formula & space group & system & theory & volume [Å³/atom] & expt. \\
\hline
Sr3Mg2Eu2P6 & Pbam & - & PBE+U & 26.2 & - \\
tetragonal Pt3Fe & No. 123 & +2.4% biaxial strain in the (001) plane & DFT (PBE) & 15.1 & unstrained Pt3Fe (Pm-3m): volume = 14.42 Å³/atom (diffraction) \\
La2RuAlO6 & I4/m & -0.75% biaxial strain in the (001) plane & MACE-MPA-0 (machine-learned potential) & 11.8 & - \\
triclinic Sc2AlIn3N6 & No. 1 & -0.75% biaxial strain in the (010) plane & DFT (PBE) & 14.4 & - \\
orthorhombic Cu2FeSnS4 & No. 42 & - & DFT (PBE) & 20.1 & Cu2FeSnS4 (P-42m): volume = 19.84 Å³/atom (diffraction) \\
RuCoNiSi6 & I4mm & at 4.5 GPa & PET-MAD-S 1.6 (machine-learned potential) & 13.1 & - \\
monoclinic InVSe4 & No. 14 & -0.5% uniaxial strain along [010] & DFT (PBEsol) & 21.0 & - \\
orthorhombic TiMo & No. 65 & - & DFT (PBE) & 15.9 & - \\